Computed values

[DFT (PBE)] ScInAlN3 (P3m1), +3.6% shear strain between [1-100] and [0001]: m_h* (harmonic average over directions) = 0.588 m_e, energy difference ΔE with respect to the unstrained lattice = 4.906 meV atom⁻¹, tangential stress = 3.977 GPa
[DFT (PBE)] clinoenstatite (MgO3Si), sheared by +1.12% between the [010] and [001] axes (remark: doubtful): m_h* (harmonic average over directions) = 6.902 m_e
[WC] ordered Ge0.1Si0.9 (R3m, rhombohedral): m_h* (harmonic average over directions) = 0.195 m_e
[DFT (PBE)] α-quartz O2Si (P3221, trigonal), (0001) plane strained biaxially by +2.4% (remark: doubtful): m_h* (harmonic average over directions) = 3.433 m_e
[DFT (PBEsol)] ordered InGa0.5Al0.5O3 (R3, rhombohedral), +2% strain along the [0001] axis, no transverse cell relaxation: m_h* (harmonic average over directions) = 1.623 m_e, energy difference ΔE with respect to the unstrained lattice = 2.820 meV atom⁻¹, tension-positive uniaxial stress = 4.789 GPa
[DFT (PBE)] ordered Mg0.25Cd0.25Zn0.5S (P3m1, trigonal), -3% strain along the [0001] axis, no transverse cell relaxation: m_h* (harmonic average over directions) = 0.531 m_e, energy difference ΔE with respect to the unstrained lattice = 7.654 meV atom⁻¹, tension-positive uniaxial stress = -3.484 GPa
[vdW-DF-C09] ordered MoSe1.5Te0.5 (P3m1, trigonal), uniaxial [11-20] strain of -1%: m_h* (harmonic average over directions) = 1.173 m_e
[DFT (PBEsol)] O6Si2Sn (C222, orthorhombic): m_h* (harmonic average over directions) = 1.963 m_e
[r2SCAN meta-GGA] ordered Sn0.25Ge0.25Si0.5O2 (C2/m, monoclinic): m_h* (harmonic average over directions) = 1.325 m_e
[DFT (PBEsol)] GaAl2B3N6 (P3m1): m_h* (harmonic average over directions) = 0.703 m_e
[rev-vdW-DF2] MgGeO2 (P4mm): m_h* (harmonic average over directions) = 1.465 m_e
[DFT (PBEsol)] InO6Sc2Y (Cm, monoclinic) (remark: doubtful): m_h* (harmonic average over directions) = 3.565 m_e
[RPBE] AlInMgO4 (R3m, rhombohedral), P = 6 GPa: m_h* (harmonic average over directions) = 2.535 m_e
[DFT (PBEsol)] CsLiMoSe4 (F-43m, cubic) (remark: doubtful): m_h* (harmonic average over directions) = 0.922 m_e
[LAK] WZ InP: m_h* (harmonic average over directions) = 0.243 m_e, VRH shear modulus G = 28.91 GPa, E_VRH = 75.72 GPa, stiffness matrix element C11 = 104.4 GPa, stiffness matrix element C12 = 53.63 GPa; vs experimental value: InP (F-43m): shear modulus = 34.3 GPa (isotropic average of measured elastic constants), Young's modulus = 89 GPa; InP (P63mc): hole mass = 0.25 m_e (nanostructure, in the basal plane, magneto-photoluminescence up to 29 T)
[DFT (PBE)] CaO3Zn2 (P3m1, trigonal): m_h* (harmonic average over directions) = 1.085 m_e